formula; space group; system; measured; theory; remark; result
Ga2TaNbN4; #156; P3m1-ordered, unlike-pair fraction 10%; -; PBE; -; "mass per unit volume 9.419 g/cc; mean NN distance 2.155 Å; unit-cell edge length a 2.992 Å; length of lattice vector c 21.34 Å"
fluorite-type MgF2; -; -; MgF2 (sellaite, P42/mnm): density = 3.148 g/cm³; PBEsol; -; "mass per unit volume 3.438 g/cc; mean NN distance 2.138 Å; unit-cell edge length a 4.937 Å; average Mg-site bond length (8 nearest neighbors) 2.138 Å"
L12 Au3Ni; -; -; -; PBEsol; -; "mass per unit volume 17.52 g/cc; mean NN distance 2.792 Å; unit-cell edge length a 3.949 Å; average Au-site bond length (12 nearest neighbors) 2.792 Å"
ZrWO5; #107; -; -; PBE; -; "mass per unit volume 4.268 g/cc; mean NN distance 1.878 Å; unit-cell edge length a 5.328 Å; length of lattice vector c 9.734 Å; average Zr-site bond length (5 nearest neighbors) 2.031 Å"
PbCaTi2O6; #25; -; -; PBEsol; -; "mass per unit volume 5.772 g/cc; mean NN distance 1.964 Å; unit-cell edge length a 3.758 Å; cell parameter along the b axis 7.595 Å; average Pb-site bond length (12 nearest neighbors) 2.894 Å"
HfWCN; #123; -; -; PBE; -; "mass per unit volume 14.45 g/cc; mean NN distance 2.215 Å; unit-cell edge length a 3.133 Å; length of lattice vector c 4.549 Å; average W-site bond length (6 nearest neighbors) 2.235 Å"
zinc-blende InP; F-43m; +0.75% uniaxial strain along [110]; unstrained InP (F-43m): density = 4.81 g/cm³; r2SCAN; -; "mass per unit volume 4.689 g/cc; mean NN distance 2.557 Å; min. P–1NN distance 2.557 Å; distance from P to its farthest first-shell neighbor 2.562 Å; average transverse strain -0.216 %"
CaCdPF; #129; -; -; r2SCAN; -; "mass per unit volume 4.557 g/cc; mean NN distance 2.526 Å; unit-cell edge length a 4.105 Å; length of lattice vector c 8.754 Å; average Ca-site bond length (4 nearest neighbors) 2.373 Å"
ZnHgSeTe; R3m; -; -; PBE; -; "mass per unit volume 6.540 g/cc; mean NN distance 2.643 Å; unit-cell edge length a 4.374 Å; length of lattice vector c 21.73 Å; average Zn-site bond length (4 nearest neighbors) 2.627 Å"
Cd2SbCl; #156; -; -; PBEsol; -; "mass per unit volume 5.529 g/cc; mean NN distance 2.712 Å; unit-cell edge length a 4.354 Å; length of lattice vector c 6.991 Å; mean first-shell distance at the Cd site 2.882 Å"
ZrSi3C4; #160; -; -; PBEsol; -; "mass per unit volume 3.922 g/cc; mean NN distance 1.849 Å; unit-cell edge length a 2.974 Å; length of lattice vector c 37.06 Å; average Zr-site bond length (4 nearest neighbors) 2.133 Å"
SnWTe4; #10; -; -; r2SCAN; -; "mass per unit volume 7.334 g/cc; mean NN distance 2.768 Å; unit-cell edge length a 6.542 Å; cell parameter along the b axis 3.753 Å; length of lattice vector c 7.515 Å; β angle of the conventional unit cell 94.04 degrees"
SnO2; #180; -; SnO2 (cassiterite, P42/mnm): density = 7 g/cm³ (synthetic); PBE; -; "mass per unit volume 3.591 g/cc; mean NN distance 1.950 Å; unit-cell edge length a 6.030 Å; length of lattice vector c 6.641 Å; average Sn-site bond length (4 nearest neighbors) 1.950 Å"
SrAg4As2; #166; -; a = 4.556 Å (single crystal, single-crystal X-ray diffraction); PBE; -; "mass per unit volume 7.399 g/cc; mean NN distance 2.785 Å; unit-cell edge length a 4.615 Å; length of lattice vector c 24.42 Å; average As-site bond length (10 nearest neighbors) 3.004 Å"
ScRuNi2O6; #146; -; -; PBE; not the ground state; "mass per unit volume 5.665 g/cc; unit-cell edge length a 5.095 Å"
RbO; #225; -; RbO (Immm): density = 3.8 g/cm³; r2SCAN; -; "mass per unit volume 3.689 g/cc; mean NN distance 2.837 Å; unit-cell edge length a 5.674 Å; minimum Rb–neighbor distance d_min 2.837 Å"